DFT results

WMo3S2Se6 [Cm] | HSE06+D3(BJ)-ATM | theoretical lowest direct bandgap 1.812 eV
monoclinic Ag4CuNiSn2 [Pm], -3.6% biaxial strain in the (010) plane | PET-OMat-S (machine-learned potential) | cell volume per atom 17.0 Å³ per atom
stishovite (SiO2) [P42/mnm] | GW (G₀W₀@PBE) | theoretical E_gap 7.50 eV; vs experimental value: optical gap 8.75 eV (single crystal, 290 K, optical absorption threshold)
orthorhombic Li2AgP [Cmcm] | MACE-MPA-0 (machine-learned potential) | softest optical mode frequency at q = 0 (negative if unstable) -46.48 cm^-1
monoclinic ordered MoS1.25Se0.75 [Pm], -0.8% biaxial strain in the (001) plane | GFN1-xTB (tight binding) (remark: doubtful) | hole effective mass m_h* harmonically averaged over directions 1.896 m0
WCrGe2Si2 [Amm2] | SevenNet-0 (machine-learned potential) | cell volume per atom 13.8 Å³ per atom
Sb4SSe2Te3, two-dimensional (2D) nanosheet | HSE06@PBE | theoretical lowest direct bandgap 1.302 eV
tetragonal ordered W0.5Mo0.5O3 [I4/mmm], at 2.5 GPa | DFT-PBEsol | a-axis lattice constant 5.351 Å | c-axis lattice parameter 15.16 Å | density 5.751 g/cm3 | mean nearest-neighbor separation 1.873 Å | shortest O–neighbor distance in the first coordination shell 1.858 Å | maximum distance from O to its first-shell neighbors 1.937 Å